| Crystal | Symmetry | System | measured | Functional | Remark | E<sub>vac</sub> − E<sub>F</sub> [eV] |
|---|---|---|---|---|---|---|
| Zr3Ti2N5 | C2/m | (100) surface, 7.1 Å film | - | PBE | - | 2.7 |
| orthorhombic AlPtCo<sub>2</sub> | Pmmm, orthorhombic | (110) slab, 4.3 Å film | - | PBE | - | 4.7 |
| orthorhombic MoWO<sub>5</sub> | Amm2, orthorhombic | (010) slab, 7.5 Å film | - | PBEsol | - | 4.2 |
| theta-CuAl<sub>2</sub> | I4/mcm, tetragonal | (101) slab, 3.8 Å film | - | PBE+D4 | - | 4.6 |
| tetragonal AlZn<sub>2</sub>Ni<sub>3</sub> | P4/mmm, tetragonal | (101) slab, 8.0 Å film | - | PBE | - | 4.2 |
| tetragonal PbInTe<sub>2</sub> | P4/mmm, tetragonal | (110) slab, 12.6 Å film | - | PBEsol | - | 4.4 |
| orthorhombic CoFeB<sub>2</sub> | Pmc2<sub>1</sub>, orthorhombic | (010) slab, 11.7 Å film | - | PBEsol | - | 4.8 |
| rock-salt CdO | - | (001) slab, 7.0 Å film | - | PW91 | doubtful | 4.8 |
| rhombohedral ZrHfN<sub>2</sub> | R-3m, rhombohedral | (10-10) slab, 3.7 Å film | - | PBEsol | - | 3.5 |
| NiAs-type CrSb | P63/mmc | (11-20) surface, 8.0 Å film | - | PBE | - | 4.6 |
| Mo5As4 | I4/m | (110) surface, 6.8 Å film | - | PBE | - | 4.2 |
| orthorhombic NiCoB<sub>2</sub> | Amm2, orthorhombic | (010) slab, 8.6 Å film | - | PBE | - | 4.9 |
| B20 NiSi | - | (001) slab, 11.3 Å film | NiSi (Pnma): work function 4.84 eV (approximate value) | r2SCAN | - | 4.8 |
| hexagonal IrMn<sub>3</sub> | P6<sub>3</sub>/mmc, hexagonal | (0001) slab, 6.0 Å film | - | PBEsol | doubtful | 5.1 |
| monoclinic Zn<sub>2</sub>Mg<sub>3</sub>O<sub>5</sub> | C2/m, monoclinic | (100) slab, 12.9 Å film | - | PBEsol | - | 5.1 |
| orthorhombic NiPdSi<sub>2</sub> | Pmmn, orthorhombic | (010) slab, 9.9 Å film | - | PBEsol | - | 4.8 |
| B1 NbC | - | (001) slab, 8.9 Å film | NbC (Fm-3m): work function 3.8 eV | LDA | - | 3.9 |
| PdTaNbS6 | Cm | sheet, 1 layer | - | optB88-vdW | - | 5.7 |
| bcc Mo | - | (111) slab, 6.3 Å film | work function 4.4 eV (single crystal, (111) face, thermionic emission) | r2SCAN | - | 3.9 |
| trigonal Si<sub>3</sub>CGe<sub>2</sub> | P3m1, trigonal | (11-20) slab, 5.4 Å film | - | PBEsol | - | 4.9 |
| rutile VO2 | P42/mnm | (001) surface, 5.6 Å film | VO2 (P21/c): work function 4.81 eV | LDA | - | 5.1 |
| tetragonal Fe<sub>3</sub>C<sub>2</sub> | I4/mmm, tetragonal | (110) slab, 8.0 Å film | - | PBE | - | 4.9 |
| orthorhombic Mo<sub>2</sub>WSi<sub>6</sub> | C222, orthorhombic | (001) slab, 19.9 Å film | - | RPBE | - | 4.2 |
| trigonal TaSi<sub>3</sub>C<sub>4</sub> | P3m1, trigonal | (11-20) slab, 4.7 Å film | - | PBEsol | - | 4.5 |